Q: What does AM05 give for Fe₃GaAl₂ in P4/mmm (biaxial ε_∥ = -3.6%, (001) plane)?
A: The volume is 11 Å³ per atom.

Q: What does MS-B86bl give for HfNiGe in P63mc?
A: The volume is 15 Å³ per atom.

Q: What does DFT-PBEsol give for ZnBeSi2As4 in I-4?
A: The volume is 20 Å³ per atom.

Q: What does DFT-PBEsol give for Y₂Pt₂In in Immm?
A: The volume is 21 Å³ per atom.

Task: estimate the mBEEF result for KAgC₂ in P4/mmm.
Answer: volume 25 Å³ per atom

When unstrained ZnS (4-layer polytype, P63mc) is measured, the volume is 19.81 Å³/atom (diffraction).
Q: What does PET-OMAD-S (machine-learned potential) give for 4H-ZnS (ε_[0001] = -0.8%, uniaxial)?
A: The volume is 19 Å³ per atom.

Task: estimate the DFT (r2SCAN) result for Gd₄O₄SeS in C2/m.
Answer: volume 18 Å³ per atom

Task: estimate the DFT-PBEsol result for Ca2Zn3SSe4 in R3m.
Answer: volume 26 Å³ per atom

Task: estimate the DFT (LDA) result for TaCoGe in F-43m.
Answer: volume 15 Å³ per atom

Task: estimate the DFT-PBEsol result for BaSr₂Pb₃Se₆ in C2/m.
Answer: volume 30 Å³ per atom

Task: estimate the PET-OMat-S (machine-learned potential) result for NiIn₂ in P4/mmm.
Answer: volume 20 Å³ per atom

In experiments on VO2 (P42/mnm) at ambient pressure, the volume is 9.77 Å³/atom (diffraction).
Q: What does HSE12s give for rutile VO2 in P42/mnm (at 2.5 GPa)?
A: The volume is 10 Å³ per atom.

Experimentally, Mg2SiO4 (Pnma) at ambient pressure has a volume of 10.37 Å³/atom (295 K, diffraction).
Task: estimate the DFT-PBEsol result for Mg₂SiO₄ in Cmc2₁ (P = 15 GPa).
Answer: volume 8 Å³ per atom

In the lab, BaFCl (P4/nmm) shows a volume of 23.56 Å³/atom (diffraction).
Q: What does r²SCAN-L give for BaFCl in P-6m2?
A: The volume is 24 Å³ per atom.

In the lab, H2P2ZrO6 (P-3m1) shows a volume of 12.89 Å³/atom (diffraction).
Q: What does rVV10 give for H₂P₂ZrO₆ in P-3m1?
A: The volume is 13 Å³ per atom.

Task: estimate the PET-OMAD-S (machine-learned potential) result for SiGe in Fmmm (-0.5% biaxial strain in the (001) plane).
Answer: volume 22 Å³ per atom